1. LaBi2 (Cmce): vdW-DF-cx calculated band gap 0.00 eV
2. wurtzite magnesium oxide: HSE06+D3(BJ) calculated band gap 5.09 eV [experiment: MgO (Fm-3m): band gap = 7.8 eV]
3. CdMnCl4, sheet: DFT-HSE06 calculated band gap 4.43 eV
4. silicon diselenide(110) surface (I-42d), 10.0 Å thick: PBE0@PBE calculated band gap 3.67 eV [experiment: bulk SiSe2 (phase not stated): band gap = 2.4 eV]
5. TiTa2NbO8(010) surface (Imm2), 3.4 Å thick: DFT-r2SCAN calculated band gap 0.00 eV
6. SnSi2 (I4/mmm), (110) surface, 9.4 Å film: vdW-DF-cx calculated band gap 0.00 eV
7. Si3As3N(0001) surface (P63/m), 5.7 Å thick: DFT-PBEsol calculated band gap 1.00 eV
8. GeSi2N4 (P21/m): PBE0@PBE calculated band gap 5.82 eV
9. HfMoN2O2(110) surface (C2/m), 11.2 Å thick: PBE0@PBE (remark: doubtful: the cells may differ in a second way, such as a distortion that only some of them made, so their differences needn't come from the stated change) calculated band gap 3.42 eV
10. ordered CdSe0.5Te0.5(11-20) surface (P3m1), 6.7 Å thick: HSE06@PBE calculated band gap 2.37 eV
11. NbAs2 (C2/m), (010) surface, 5.1 Å film: DFT-PBEsol calculated band gap 0.00 eV [experiment: bulk NbAs2 (C2/m): band gap = 0 eV (a metal, no gap)]
12. Cu2ZrP2(0001) surface (P-3m1), 18.2 Å thick: WC calculated band gap 0.00 eV
13. WSiC2(10-10) surface (P63mc), 8.1 Å thick: DFT-PBE calculated band gap 0.00 eV
14. Na2Bi2SO3 (Imm2): HSE06@PBE calculated band gap 2.18 eV
15. cadmium(100) surface (I4/mmm), 13.4 Å thick: r2SCAN+rVV10 calculated band gap 0.00 eV [experiment: bulk Cd (phase not stated): band gap = 0 eV (metallic, no gap)]
16. cubic barium titanate: DFT-PBE calculated band gap 1.85 eV [experiment: band gap = 3.41 eV (thermal gap from high-temperature equilibrium conductivity (above 600 C), conductivity minimum vs PO2)]
17. ordered Sn0.25Si0.75O2 (C2/m): rev-vdW-DF2 calculated band gap 3.23 eV
18. SnSeTe (P3m1), 2D form, 2L: DFT (LDA) calculated band gap 0.00 eV
19. Mg2SO (P4/mmm): HSEsol calculated band gap 4.46 eV
20. ordered InSe0.5S0.5 (R3m), 2D form, 2L: HSE06@PBE calculated band gap 1.80 eV
21. wurtzite aluminum nitride(10-10) surface (P63mc), 13.5 Å thick: HSE06@PBE calculated band gap 4.03 eV [experiment: bulk AlN (P63mc): band gap = 5.9 eV]
22. ordered Sn0.375Si0.375Ge0.25 (P1): DFT-r2SCAN calculated band gap 0.00 eV
23. alpha-gallium oxide (R-3c): revTPSS calculated band gap 2.78 eV [experiment: band gap = 5.1 eV (α, corundum)]
24. NbAs (I41md), (100) surface, 5.2 Å film: DFT-PBE calculated band gap 0.00 eV [experiment: bulk NbAs (I41md): band gap = 0 eV (a metal, no gap)]
25. ordered Mg0.2Cd0.2Zn0.6S(11-20) surface (R3m), 7.7 Å thick: DFT-r2SCAN calculated band gap 3.10 eV
26. SnGe2(11-20) surface (P3m1), 8.6 Å thick hydrogen-passivated film: DFT-PBE calculated band gap 0.65 eV
27. ordered Hf0.5Ti0.5Si2(110) surface (F222), 4.2 Å thick: AM05 calculated band gap 0.00 eV
28. Pb4SnSe5(100) surface (I4/mmm), 4.3 Å thick: DFT-PBE calculated band gap 1.39 eV
29. BN (F-43m), (110) surface, 3.8 Å film: DFT-PBEsol calculated band gap 0.39 eV [experiment: bulk BN (cubic, F-43m): band gap = 6.4 eV]
30. Hf2ZrSe6, sheet: HSE06@PBE calculated band gap 1.22 eV
31. α-bismuth oxide(010) surface, 12.1 Å thick: PBE+D4 calculated band gap 2.16 eV [experiment: bulk Bi2O3 (P21/c): band gap = 2.8 eV (approximate)]
32. chalcopyrite silver gallium telluride(110) surface, 11.1 Å thick: DFT-HSE06 calculated band gap 2.03 eV [experiment: bulk AgGaTe2 (I-42d): band gap = 1.36 eV]